Simulation summary

## tetragonal YPt5Al (#123)
r²SCAN results
shear modulus: 68.8 GPa
Young's modulus: 183 GPa
Poisson ratio: 0.33
density: 15.4 g/cm³
hydrostatic bulk modulus: 182 GPa
universal anisotropy index: 0.38

## rhombohedral SrY2Ir9 (#166)
r²SCAN results
volume: 17.8 Å³ per atom

## orthorhombic tantalum(V) nitride
HSE06 results
calculated least direct gap: 2.48 eV
calculated band gap with spin-orbit coupling: 2.28 eV
calculated least direct gap with spin-orbit coupling: 2.48 eV

## monoclinic MgP2 (#14)
r2SCAN shifted to the HSE06 gap results
refractive index at long wavelengths: 2.60
electronic permittivity: 6.75
refractive index at 589 nm: 2.74
birefringence at long wavelengths: 0.109
birefringence at 589 nm: 0.106
onset of direct absorption at 1 per μm: 1.60 eV

## tetragonal IrAl4Ge (#141)
r²SCAN results
mean Bader basin volume (Ir): 42.1 Å³
mean Bader basin volume (Al): 7.7 Å³
mean Bader basin volume (Ge): 32.9 Å³

## orthorhombic MgSb2 (#71)
r2SCAN+rVV10 results
volume: 25.9 Å³ per atom

## monoclinic SrAg2PdF6 (#14)
r²SCAN results
shear modulus: 13.9 GPa
Young's modulus: 38.1 GPa
Poisson ratio: 0.37
density: 5.64 g/cm³
hydrostatic bulk modulus: 45.2 GPa
universal anisotropy index: 1.4

## monoclinic La4SiSb (#15)
r²SCAN results
calculated band gap: 0.00 eV

## orthorhombic C6H4CuNO2 (#43)
r2SCAN+rVV10 results
volume: 10.4 Å³ per atom
lab value: volume 11.05 Å³/atom (296 K, diffraction)

## Rb2Li2CeS4 (C2/m)
r2SCAN+rVV10 results
band centre from the valence band top (filled shells, S 3p): -1.15 eV

## orthorhombic Ni2Pt (#71)
r²SCAN results
colour CIELAB (L*): 87
colour CIELAB (a*): 1
colour CIELAB (b*): 1
colour CIELAB (C*): 1

## orthorhombic Sc2IrPdAl4 (#38)
r²SCAN results
states at the Fermi level: 0.53 per eV per atom